F8PbZr (No. 89) was studied in DFT-HSE06, where its theoretical bandgap energy equals 4.3 eV.
ordered Sr0.5Ca0.5HfO3 (No. 146) was studied in DD-RSH-CAM with spin-orbit coupling, where its theoretical bandgap energy equals 7.4 eV.
F7HIK (No. 38) was studied in DFT-r2SCAN, where its theoretical bandgap energy equals 4.8 eV.
Within DFT-HSE06, ordered K0.5Na0.5LaO2 (No. 119) is found to have a theoretical bandgap energy of 5.0 eV.
Within PBE0, CsF6Sb (No. 148) is found to have a theoretical bandgap energy of 8.9 eV.
Within an optimally tuned hybrid with spin-orbit coupling, GaOCl (Pca21) is found to have a theoretical bandgap energy of 6.6 eV.
BaS3Ti (No. 186) was studied in DFT-HSE06, where its theoretical bandgap energy equals 0.6 eV. Experiment gives BaS3Ti (quasi-1D hexagonal, P63cm) a band gap of 0.28 eV (optical absorption).
Within DFT-HSE06, B2BaO6Zr (No. 4) is found to have a theoretical bandgap energy of 5.2 eV.
Within r2SCAN+rVV10, Au2CaKSb2 (No. 164) is found to have a theoretical bandgap energy of 0.0 eV.
Within DFT-HSE06, BiBrHg3Se4 (No. 186) is found to have a theoretical bandgap energy of 1.9 eV.
LiO2Ta (No. 194) was studied in HSEsol, where its theoretical bandgap energy equals 2.7 eV.
Within DFT-r2SCAN, Ba4Fe3O9 (No. 8) is found to have a theoretical bandgap energy of 1.2 eV.
ordered NiSn0.25Ge0.5Si0.25 (No. 6) was studied in DFT-r2SCAN, where its theoretical bandgap energy equals 0.0 eV.
AsCoMn (No. 129) was studied in DFT-r2SCAN, where its theoretical bandgap energy equals 0.0 eV.
Within DD-r2SCANH with spin-orbit coupling, 2H-LiS2Ta is found to have a theoretical bandgap energy of 1.2 eV.
Pd3S4Y (No. 223) was studied in DFT-HSE06, where its theoretical bandgap energy equals 0.0 eV.
Within r2SCANh, Li3P7 (No. 19) is found to have a theoretical bandgap energy of 2.6 eV.
Within DFT-r2SCAN, F6LuTl (No. 187) is found to have a theoretical bandgap energy of 2.4 eV.
MnO3Tc (No. 161) was studied in DFT-HSE06, where its theoretical bandgap energy equals 2.5 eV.
Within DFT-HSE06, Fr2HfI6 (No. 225) is found to have a theoretical bandgap energy of 3.1 eV.
C2CsN3 (No. 1) was studied in r2SCAN+rVV10, where its theoretical bandgap energy equals 2.5 eV.
IrLaSn (No. 189) was studied in DFT-r2SCAN, where its theoretical bandgap energy equals 0.0 eV.
FNTh (No. 186) was studied in DFT-HSE06, where its theoretical bandgap energy equals 3.3 eV. When FNTh (R-3m) is measured, the band gap is 3.0 eV (approximate experimental value).
LiC6Br (P-6) was studied in r2SCAN+rVV10, where its theoretical bandgap energy equals 0.0 eV.